tetragonal AgCuSn (I4/mmm), -1.2% uniaxial strain parallel to [110] by DFT-PBE -> cell length a 4.211 Å, c-axis lattice parameter 12.83 Å, calculated density 8.474 g/cm³, average nearest-neighbour interatomic distance 2.744 Å, shortest Sn–neighbor distance in the first coordination shell 2.805 Å, maximum distance from Sn to its first-shell neighbors 3.005 Å
tetragonal ordered Hf0.2Zr0.8N (I4/m), -1.5% uniaxial strain parallel to [001] by DFT-PBEsol -> cell length a 7.201 Å, c-axis lattice parameter 4.469 Å, calculated density 8.791 g/cm³, average nearest-neighbour interatomic distance 2.235 Å, shortest N–neighbor distance in the first coordination shell 2.235 Å, maximum distance from N to its first-shell neighbors 2.304 Å
TiSnSe4 (P3m1), -1% biaxial strain in the (0001) plane by PBE+D3(BJ) -> cell length a 3.639 Å, c-axis lattice parameter 12.14 Å, calculated density 5.755 g/cm³, average nearest-neighbour interatomic distance 2.627 Å, shortest Se–neighbor distance in the first coordination shell 2.574 Å, maximum distance from Se to its first-shell neighbors 2.680 Å
monoclinic AgP2 (P2_1/c), +2% (001) biaxial strain by DFT-PBEsol -> cell length a 6.263 Å, b 5.121 Å, c-axis lattice parameter 7.665 Å, calculated density 5.061 g/cm³, average nearest-neighbour interatomic distance 2.293 Å, shortest Ag–neighbor distance in the first coordination shell 2.474 Å [experiment: AgP2 (P21/c): a = 6.217, b = 5.059, c = 7.806 Å (on the paper's own axes); unstrained AgP2 (P21/c): density 5.01 g/cm³]
rhombohedral LiNbCl6 (R-3), -1.6% uniaxial strain parallel to [0001] by DFT-PBEsol -> cell length a 6.184 Å, c-axis lattice parameter 16.47 Å, calculated density 2.854 g/cm³, average nearest-neighbour interatomic distance 2.375 Å, shortest Nb–neighbor distance in the first coordination shell 2.351 Å, maximum distance from Nb to its first-shell neighbors 2.351 Å
MoReS4, sheet by DFT-PBE -> cell length a 3.141 Å, b 5.560 Å, average nearest-neighbour interatomic distance 2.397 Å, height difference Δz between the highest and lowest atoms 3.270 Å
tetragonal ordered LaAg2Mg0.5Cd0.5 (P4/mmm) by DFT-PBE -> cell length a 5.134 Å, c-axis lattice parameter 7.277 Å, calculated density 7.324 g/cm³, average nearest-neighbour interatomic distance 3.136 Å
tetragonal Na2Zn2CSe (P4mm), +2.4% uniaxial strain parallel to [001] by DFT-PBEsol -> cell length a 3.831 Å, calculated density 4.196 g/cm³, average nearest-neighbour interatomic distance 2.449 Å, shortest Na–neighbor distance in the first coordination shell 2.794 Å, mean lateral strain ε_lat 0.017 %
monoclinic W2MoGeSi5 (Cm) by DFT-r2SCAN -> cell length a 7.871 Å, b 4.567 Å, c-axis lattice parameter 7.901 Å, calculated density 9.122 g/cm³, average nearest-neighbour interatomic distance 2.588 Å, cell angle beta (conventional cell) 119.8 deg
monoclinic CoCrGe2 (P2_1), -1% uniaxial strain parallel to [001] by DFT-PBE -> cell length a 4.757 Å, b 4.653 Å, c-axis lattice parameter 4.709 Å, calculated density 8.162 g/cm³, average nearest-neighbour interatomic distance 2.393 Å, shortest Co–neighbor distance in the first coordination shell 2.367 Å
LaCo2Al3 (Cmcm) by DFT-PBE -> cell length a 10.12 Å, b 7.692 Å, c-axis lattice parameter 5.236 Å
Zn2SeS (P-4m2) by DFT-PBEsol -> cell length a 3.888 Å, c-axis lattice parameter 5.497 Å, calculated density 4.831 g/cm³, average nearest-neighbour interatomic distance 2.360 Å, shortest Se–neighbor distance in the first coordination shell 2.425 Å, maximum distance from Se to its first-shell neighbors 2.425 Å
trigonal GeBi4Te7 (P-3m1), +3.6% uniaxial strain parallel to [11-20] by rev-vdW-DF2 -> cell length a 4.403 Å, c-axis lattice parameter 23.62 Å, calculated density 7.388 g/cm³, average nearest-neighbour interatomic distance 3.081 Å, shortest Te–neighbor distance in the first coordination shell 3.020 Å, maximum distance from Te to its first-shell neighbors 3.295 Å [experiment: unstrained GeBi4Te7 (hexagonal, P-3m1): a = 4.352, c = 23.925 Å, density 7.61 g/cm³]
FeRuCo2Ni2 (Pm), +2% uniaxial strain along [010] by DFT-PBE -> cell length a 4.369 Å, b 2.589 Å, c-axis lattice parameter 6.192 Å, calculated density 9.300 g/cm³, average nearest-neighbour interatomic distance 2.508 Å, shortest Fe–neighbor distance in the first coordination shell 2.536 Å
tetragonal Ca2TiMnO6 (P4/mmm), pressurized to 4 GPa by DFT (LDA) (remark: not the ground state) -> cell length a 3.732 Å, c-axis lattice parameter 7.409 Å, calculated density 4.489 g/cm³, average nearest-neighbour interatomic distance 1.991 Å, shortest O–neighbor distance in the first coordination shell 1.804 Å, maximum distance from O to its first-shell neighbors 1.900 Å
hexagonal HgS (P6_3mc), +2% uniaxial strain parallel to [11-20] by DFT-PBEsol -> cell length a 4.151 Å, c-axis lattice parameter 33.80 Å, calculated density 7.548 g/cm³, average nearest-neighbour interatomic distance 2.550 Å, shortest Hg–neighbor distance in the first coordination shell 2.549 Å, maximum distance from Hg to its first-shell neighbors 2.558 Å [experiment: unstrained HgS (phase not stated): density 7.73 g/cm³]